When YSiGeNbO₈ (I4̄m2) is calculated with optB88-vdW, the theoretical direct band gap is 3.252 eV. We ran PET-OMat-S (machine-learned potential) on the lead platinum sulfide PbPt₃S₄ (Pmmm) and found that its volume per atom is 22 Å3/atom. We ran PBEsol on intermetallic TiMoAl₆ (P4/mmm) and found that its unit-cell parameter a is 3.790 Å, its cell parameter along the c axis is 8.426 Å, its ρ_calc is 4.194 g/cm³, its avg. NN distance rNN is 2.680 Å, its minimum first-shell distance around Mo is 2.680 Å and its longest Mo–neighbour distance in the first coordination sphere is 2.841 Å. We ran PBEsol on the cadmium zinc telluride CdZnTe₂ (P3m1) and found that its theoretical direct band gap is 0.699 eV. We ran AM05 on Hg₂SeTe (P4̄m2) (under uniaxial strain of -3% in the [001] direction) and found that its volume per atom is 32 Å3/atom. When cubic PbTiO₃ is calculated with PBE0, the theoretical direct band gap is 3.513 eV. We ran PBE on the tantalum silicide TaSi (Cmmm) and found that its ΔEf is -0.2 eV per atom. When the strontium aluminum hafnium oxide SrAl₂HfO₆ (P4/mmm) is calculated with PBE, the theoretical energy gap is 2.2 eV. We ran PBEsol on a 2D sheet of SnSSe (both in-plane lattice constants changed by +2%) and found that its avg. NN distance rNN is 2.644 Å, its vertical distance between the top and bottom atoms is 3.008 Å, its minimum first-shell distance around Se is 2.701 Å and its longest Se–neighbour distance in the first coordination sphere is 2.701 Å. We ran PBEsol on Ga₃NPAs (P3m1) (cell parameters taken from Al₃NPAs) and found that its avg. NN distance rNN is 2.159 Å and its mean first-shell distance at the Ga site is 2.227 Å. We ran BLYP on intermetallic NiCu₅Al₂ (R3̄m) and found that its volume per atom is 13 Å3/atom. We ran PBEsol on α-Fe and found that its volume per atom is 11 Å3/atom. Experimentally, it has a volume of 11.84 Å³/atom (diffraction). We ran MACE-MPA-0 (machine-learned potential) on SnSi₃CGe₃ (Cm) and found that its ΔEf is 0.2 eV per atom. We ran MS2 on Ga2AlP3 (Cm) (remark: doubtful: it includes the strain energy of another functional's geometry) and found that its ΔEf is -0.5 eV per atom. When ZrHf7Si8 (Pmmm) (at 4 GPa) is calculated with rSCAN, the density of states N(E) averaged over approximately EF ± 0.4 eV is 0.454 states/eV per atom. When Zr₂CSn MAX phase (biaxially strained by +0.75% in the (0001) plane) is calculated with r²SCAN, the unit-cell parameter a is 3.405 Å, the cell parameter along the c axis is 14.56 Å, the ρ_calc is 7.115 g/cm³, the avg. NN distance rNN is 2.518 Å, the minimum first-shell distance around C is 2.323 Å and the longest C–neighbour distance in the first coordination sphere is 2.323 Å. Experiment gives unstrained Zr2CSn (211 MAX phase, P63/mmc) a density of 7.16 g/cm³ (theoretical density from lattice parameters). Experiment gives unstrained Zr2CSn (P63/mmc) a = 3.36, c = 14.6 Å.